With PET-OMat-S (machine-learned potential), we obtain for PtCu (Pm-3m) an energy of formation of -0.10 eV per atom.

Calculations on TaV3In2C2 (P3m1) with GGA-PBEsol yield a lowest optical phonon at the zone centre (negative if imaginary) of 68.98 cm⁻¹, a resistivity from phonons at 300 K (in the basal plane) of 22.07 μΩ cm, a resistivity from phonons at 300 K (along c) of 39.72 μΩ cm, an electron-phonon coupling constant λ of 0.292 and an electrons' mean free path at 300 K of 5.820 nm.

With PET-OMAD-S (machine-learned potential), we obtain for Cd5In2S8 (I-4m2) an energy of formation of -0.60 eV per atom.

With HSE, we obtain for VRh2Ir (Ama2) an energy of formation of -0.54 eV per atom.

With r²SCAN, we obtain for hexagonal platinum aluminum silicide (PtAl6Si2) (No. 189) a resistivity at 300 K of 15.2 μΩ cm.

With GGA-PBEsol, we obtain for rutile-type iridium dioxide (uniaxial strain ∥ [100]: +2%, transverse dimensions constant) a density of states within about 0.2 eV of the Fermi level of 0.492 states/eV per atom, an energy relative to the unstrained cell of 4.356 meV/atom and a uniaxial stress, positive in tension of 6.510 GPa.

With r²SCAN, we obtain for tetragonal yttrium disilicide (+0.5% equibiaxial strain in (001)) a strain normal to the (001) plane of -0.707 %.

With PBEsol+D3, we obtain for BaLaCuS2Te (Cmcm) a hole mass (harmonic mean over directions) of 0.525 m_e.

With r²SCAN, we obtain for triclinic Ta2NbRu3Ni3Cu3 (No. 2) a density of states within about 0.4 eV of the Fermi level of 0.348 states/eV per atom, a highest zone-centre vibration of the computed cell of 259.0 cm⁻¹ and an energy of mixing from NbRuNiCu and TaRuNiCu in the Pmmm structure of 0.080 meV/atom.

Calculations on cubic Nb-Mo-Pt compound Nb2MoPt (No. 225) with HSE yield a density of states within about 0.2 eV of the Fermi level of 1.022 states/eV per atom, a mean Fermi velocity of 3.922 10⁵ m/s, a shear modulus (Hill average) of 65.48 GPa, a Young's modulus (Hill average) of 180.0 GPa, an elastic constant C11 of 288.2 GPa and an elastic constant C12 of 214.4 GPa.

With HSE, we obtain for rhombohedral calcium hafnate (No. 148) a calculated band gap of 6.67 eV.

With r²SCAN+D3(BJ)-ATM+SOC, we obtain for hexagonal rubidium cadmium chloride (No. 194) (-0.75% equibiaxial strain in (10-10)) a volume of 28.1 Å³ per atom. In the lab, unstrained RbCdCl3 (Pnma) shows a volume of 26.90 Å³/atom (diffraction).

With HSE06+BSE, we obtain for ZnHfN2 (I-42d) a refractive index at 589 nm with excitons of 2.645.

Calculations on monoclinic lanthanum disulfide (No. 12) with PET-OMAD-S (machine-learned potential) yield an energy of formation of -1.66 eV per atom. When LaS2 (phase not stated) is measured, the formation enthalpy is -145 kcal/mol (298 K).

With GGA-PBEsol, we obtain for hexagonal La-Co-Zn compound LaCoZn (No. 187) (remark: without LO-TO splitting) a top optical phonon of 223 cm⁻¹.

Calculations on tetragonal Ti-Mo-Cu compound Ti3MoCu2 (No. 123) with HSE (remark: doubtful: it includes the strain energy of another functional's geometry) yield an energy of formation of -0.02 eV per atom.

With r²SCAN, we obtain for orthorhombic potassium sodium gold telluride (KNaAu2Te2) (No. 38) a mean electron mass of 0.45 electron masses.

Calculations on tetragonal lutetium tantalate (No. 88) with RS-DDH+SOC yield a calculated band gap of 6.62 eV.

Calculations on orthorhombic Ag3Sn (-1% equibiaxial strain in (001)) with GGA-PBEsol yield a density of states within about 0.2 eV of the Fermi level of 0.272 states/eV per atom, an energy relative to the unstrained cell of 1.463 meV/atom and a mean in-plane stress, positive in tension of -1.252 GPa.

Calculations on trigonal Hf4S5Te3 (No. 156) (with the lattice vectors of Ti4S5Te3) with r²SCAN+rVV10 yield a density of states within about 0.4 eV of the Fermi level of 0.258 states/eV per atom.

Calculations on monoclinic MgThI4Br2 (No. 12) with r²SCAN+D3(BJ) yield a density of 4.723 g/cm³, a mean distance to the nearest neighbour of 2.839 Å, a lattice constant a of 7.015 Å, a lattice constant b of 12.86 Å, a lattice constant c of 7.220 Å and a β of the conventional cell of 93.97 °.

Calculations on monoclinic copper indium gallium oxide (Cu2InGaO4) (No. 12) with PET-OMAD-S (machine-learned potential) (remark: without LO-TO splitting) yield a top optical phonon of 672 cm⁻¹.

Calculations on trigonal cesium indium scandium sulfide (Cs2InScS4) (No. 164) with GGA-PBEsol (remark: doubtful) yield a hole mass (harmonic mean over directions) of 0.646 m_e.

Calculations on monoclinic BaGeS2 (No. 6) with GGA-PBEsol yield a shear modulus (Hill average) of 24.54 GPa, a Young's modulus (Hill average) of 62.05 GPa, a Poisson's ratio (Hill average) of 0.264, a longitudinal speed of sound in a polycrystal of 4.122 km/s and a transverse speed of sound in a polycrystal of 2.333 km/s.

Calculations on trigonal yttrium thallium tin iodide (YTlSnI6) (No. 149) with HSE yield a volume of 47.0 Å³ per atom.

With r²SCAN, we obtain for monoclinic calcium lanthanum cadmium silicide (Ca3LaCd4Si4) (No. 12) a density of states within about 0.4 eV of the Fermi level of 0.344 states/eV per atom and a highest zone-centre vibration of the computed cell of 308.0 cm⁻¹.

With r²SCAN+SOC, we obtain for tetragonal Na2RbPS4 (No. 121) a mean electron mass of 0.74 electron masses.

With GGA-PBEsol, we obtain for tetragonal lanthanum scandium selenide (LaScSe2) (No. 123) (with the lattice vectors of YScSe2) a density of states within about 0.2 eV of the Fermi level of 0.593 states/eV per atom, a mean Fermi velocity of 6.186 10⁵ m/s, a Drude plasma energy (mean over directions) of 5.833 eV, a Drude plasma energy (in the basal plane) of 5.839 eV, a Drude plasma energy (along c) of 5.821 eV and a resistivity times mean free path, ρλ (mean over directions) of 10.28 10⁻¹⁶ Ω m².

With AM05, we obtain for monoclinic Zn6Se5O (No. 6) a hole mass (harmonic mean over directions) of 0.197 m_e.

Calculations on triclinic KYIn2I5Cl (No. 1) with r²SCAN (remark: without LO-TO splitting) yield a top optical phonon of 247 cm⁻¹.

Calculations on tetragonal lanthanum tin oxide (La6Sn3O2) (No. 139) with r²SCAN+rVV10 yield a volume of 28.9 Å³ per atom.

Calculations on tetragonal Zr2Ti2GeSi (No. 99) (+2% equibiaxial strain in (001)) with HSE (remark: without LO-TO splitting) yield a top optical phonon of 345 cm⁻¹.